DFT results

Formula; Space group; Functional; Result; observed
rhombohedral Hg₇S₄Te₃; R3m; PET-OMat-S (machine-learned potential); ΔHf -0.1 eV/atom; -
wurtzite InP; -; PBEsol on HSE06 bands+SOC; "mean mobility of electrons over crystal directions at room temperature 3427 cm2/V·s; basal-plane component of the electron mobility tensor at room temperature 3213 cm2/V·s; electron mobility μe in the c direction at room temperature 3855 cm2/V·s; μe along the stress axis at room temperature 3213 cm2/V·s; mean electron mobility transverse to the applied stress at room temperature 3534 cm2/V·s; hole mobility μh at room temperature (averaged over directions) 135.3 cm2/V·s"; "InP (F-43m): electron mobility 0.47 m²/(V s) (intrinsic), hole mobility 200 cm²/(V s) (300 K, handbook's upper value for pure samples); InP (phase not stated): electron mobility 4600 cm²/(V s) (300 K, drift mobility, purest material available)"